Computed values

[DFT-HSE06] cobalt phosphoselenide in No. 14: mean atomic volume = 14.7 Å³ per atom
[rVV10] C₂₈H₃₀O₂S₂ in No. 2, at a pressure of 2 GPa (remark: doubtful: the cell isn't fully relaxed): mean atomic volume = 8.3 Å³ per atom; vs experiment: C28H30O2S2 (P-1) at ambient pressure: volume = 9.95 Å³/atom (293 K, diffraction)
[DFT-PBEsol] Mo₂Lu₂C₃ in No. 12: mean atomic volume = 13.7 Å³ per atom
[OFR2] Pt7Pd in Fm-3m, at 12 GPa: mean atomic volume = 14.5 Å³ per atom
[MACE-MPA-0 (machine-learned potential)] Pb₄CdSe₃Te₂ in No. 8: mean atomic volume = 30.9 Å³ per atom
[OFR2] niobium monocarbide in No. 187: mean atomic volume = 11.5 Å³ per atom; vs experiment: NbC (Fm-3m): volume = 11.16 Å³/atom (diffraction)
[PET-OMat-S (machine-learned potential)] Ti₃La₄O₁₂ in No. 148, biaxial ε∥ = +1.6%, (0001) plane: mean atomic volume = 12.8 Å³ per atom; vs experiment: unstrained Ti3La4O12 (R-3): volume = 12.33 Å³/atom (diffraction)
[PET-OMat-S (machine-learned potential)] Ti6Al3C2N in P6322, +1.5% biaxial strain in the (0001) plane: mean atomic volume = 14.1 Å³ per atom
[rVV10] C18H12Br4 in P-1, at 6 GPa: mean atomic volume = 9.9 Å³ per atom
[DFT (LDA)] GaMn₃ in No. 194 (remark: not the ground state): mean atomic volume = 11.0 Å³ per atom
[r2SCAN+rVV10] Zn2Ti2SnO8 in C2/m: mean atomic volume = 11.5 Å³ per atom
[SevenNet-l3i5 (machine-learned potential)] VSrF₆ in No. 166: mean atomic volume = 13.5 Å³ per atom
[DFT-PBEsol] CuInW2O8 in C2/c: mean atomic volume = 11.5 Å³ per atom; vs experiment: volume = 11.68 Å³/atom (diffraction)
[DFT-PBEsol] ScPtAuAl in F-43m: mean atomic volume = 16.5 Å³ per atom
[DFT-r2SCAN] Ag₅Se₂Cl in No. 12: mean atomic volume = 21.5 Å³ per atom
[PET-OMat-S (machine-learned potential)] NiCr₅ in No. 65: mean atomic volume = 11.5 Å³ per atom